TaVC2 [P-6m2, #187] was studied in PBEsol, where its volume equals 11.7 Å³ per atom.
Within MACE-MPA-0 (machine-learned potential), TaTiMo2 [P2/m, #10] is found to have a formation energy of -0.09 eV per atom.
B2 RuGa [Pm-3m, #221] ((110) in-plane biaxial strain of +2%, no out-of-plane cell relaxation) was studied in PBEsol, where its resistivity at 300 K equals 14.9 μΩ cm.
L11 PtCu [R-3m] (+1.5% uniaxial strain along [0001]) was studied in EAM (force field), where its volume equals 12.9 Å³ per atom.
Within PBEsol+D3(BJ), zinc-blende InP [F-43m] (+1.5% biaxial strain in the (111) plane) is found to have a volume of 25.1 Å³ per atom. In experiments on unstrained InP (F-43m), the volume is 25.41 Å³/atom (diffraction).
Within PET-OMat-S (machine-learned potential), ScAlN2 [P-4m2, #115] (+0.75% equibiaxial strain in (100)) is found to have a volume of 12.7 Å³ per atom.
Within PBEsol, Mg2Si [Fm-3m] (+3% uniaxial strain along [001]) is found to have a density of 1.974 g/cm³, a mean distance to the nearest neighbour of 2.758 Å, a shortest distance from Si to its first shell of neighbours of 2.758 Å, a longest distance from Si to its first shell of neighbours of 2.758 Å and a mean transverse strain of -0.477 %. Experiment gives unstrained Mg2Si (CaF2 type, Fm-3m) a density of 1.988 g/cm³.
Within LDA, Li2O [Fm-3m] (at 2.5 GPa) is found to have a hole mass (harmonic mean over directions) of 1.335 m_e.
Within SevenNet-0 (machine-learned potential), AlBN2 [R3m, #160] (+0.8% equibiaxial strain in (0001)) is found to have an energy relative to the unstrained cell of 1.693 meV/atom and a mean in-plane stress, positive in tension of 4.051 GPa.
Within HSEsol, zinc-blende ZnO is found to have a theoretical band gap of 2.29 eV. Experiment gives it a band gap of 3.27 eV (zinc blende).
zinc-blende AlP (uniaxial strain ε = -1% along [001]) was studied in PBEsol (remark: doubtful: the result may have an error that comes from the set-up or the analysis), where its mean electron effective mass equals 0.33 electron masses.
Within GFN1-xTB (tight binding), wurtzite BN (at 7.5 GPa) is found to have a mean electron effective mass of 1.08 electron masses.
Within LDA, Ca3Ga3SnGe2H3 [R3] is found to have a formation energy of -0.52 eV per atom.
Within r2SCAN, hcp K [P63/mmc, #194] is found to have a resistivity times mean free path, ρλ (in the basal plane) of 22.89 10⁻¹⁶ Ω m² and a resistivity times mean free path, ρλ (along c) of 22.91 10⁻¹⁶ Ω m².
Within PBEsol, body-centered cubic Mo (strained +1.5% in shear between [110] and [001]) is found to have a mean distance to the nearest neighbour of 2.692 Å, a shortest distance from Mo to its first shell of neighbours of 2.692 Å and a longest distance from Mo to its first shell of neighbours of 2.730 Å.
CdHgSe2 [P3m1, #156] was studied in HSE06+D3(BJ), where its theoretical smallest direct gap equals 0.584 eV.
Within PET-MAD-S 1.6 (machine-learned potential), GaAlNP [Pmm2, #25] is found to have a shear modulus (Hill average) of 70.98 GPa, a Young's modulus (Hill average) of 178.7 GPa, a Poisson's ratio (Hill average) of 0.259, a Vickers hardness (empirical estimate) of 10.72 GPa, a longitudinal speed of sound in a polycrystal of 7.483 km/s and a transverse speed of sound in a polycrystal of 4.267 km/s.
Within PET-OMat-S (machine-learned potential), ZrWN [P3m1] is found to have a volume of 14.0 Å³ per atom.
Zn2SSe [P3m1, #156] ((0001) in-plane biaxial strain of +1.6%, no out-of-plane cell relaxation) was studied in Stillinger-Weber (force field), where its energy relative to the unstrained cell equals 6.002 meV/atom and its mean in-plane stress, positive in tension equals 2.731 GPa.
β-Sn [I41/amd] (+2.4% biaxial strain in the (001) plane) was studied in PBE, where its density of states within about 0.2 eV of the Fermi level equals 0.485 states/eV per atom and its mean Fermi velocity equals 12.90 10⁵ m/s.
Within PBE, hcp Mg [P63/mmc, #194] (remark: without LO-TO splitting) is found to have a highest zone-center phonon frequency of 267 cm⁻¹. Experimentally, it has a highest zone-centre phonon of 7.23 THz, or 241 cm⁻¹ (hcp, 290 K, Γ3+ mode, from force-constant fit to measured phonon data).
Within r2SCAN, TaWMo [I4mm, #107] is found to have a volume of 16.4 Å³ per atom.
MgSnO2 [P-4m2, #115] was studied in PBEsol, where its formation energy equals -1.67 eV per atom.
Within PBE, Cd3ZnS4 [P-4m2] is found to have a hole mass (harmonic mean over directions) of 0.304 m_e.
Within PBEsol, rock-salt PbSe [Fm-3m] (+2.4% uniaxial strain along [001]) is found to have a density of 8.194 g/cm³, a mean distance to the nearest neighbour of 3.046 Å, a shortest distance from Pb to its first shell of neighbours of 3.046 Å, a longest distance from Pb to its first shell of neighbours of 3.125 Å and a mean transverse strain of -0.185 %. As measured, unstrained PbSe (rock-salt, Fm-3m) has a density of 8.27 g/cm³.
Within WC, ZnIn2 [Fm-3m, #225] is found to have a theoretical band gap of 0.00 eV.
Within PBEsol, Ga3AlSb4 [P-43m] (remark: doubtful: the gap is so narrow that the bands may be inverted) is found to have a mean electron effective mass of 0.02 electron masses.
Within PBEsol, SbGa3P4 [I-42m] is found to have a lowest optical phonon at the zone centre (negative if imaginary) of 42.53 cm⁻¹.
Within r2SCAN, CuTaW2 [P4mm, #99] is found to have a volume of 15.4 Å³ per atom.
Nb2ZrC3 [P-3m1, #164] was studied in PBEsol, where its density equals 7.516 g/cm³, its mean distance to the nearest neighbour equals 2.248 Å, its lattice constant a equals 3.195 Å, its lattice constant c equals 7.825 Å and its mean distance from the Nb site to its 6 nearest neighbours equals 2.237 Å.
K2NaInF6 [Fm-3m] was studied in HSE06@PBE, where its theoretical band gap equals 7.67 eV.
GaSb-I (at 1 GPa) was studied in CHGNet 0.3.0+D3(BJ) (machine-learned potential), where its volume equals 27.5 Å³ per atom.